Computed values

r2SCAN+D3(BJ) run on Mg₂Ag₂Ga₂Se₃S₃ in P1 finished: electron effective mass = 0.19 m_0
r²SCAN run on Ba₃AsBr₃ in Pm3̄m finished: orientationally averaged effective hole mass (harmonic average) = 0.381 m_0
HSE06 run on Y₂O₂S in P3̄m1, with the lattice vectors of Bi₂O₂S finished: calculated minimum direct band gap = 4.004 eV
LDA run on CN in Pnnm (remark: without LO-TO splitting) finished: highest phonon wavenumber at q = 0 (without LO–TO splitting) = 1349 1/cm; vs measured: CN (Pbca): highest zone-centre phonon 2340 cm⁻¹ (20 K, Raman spectroscopy)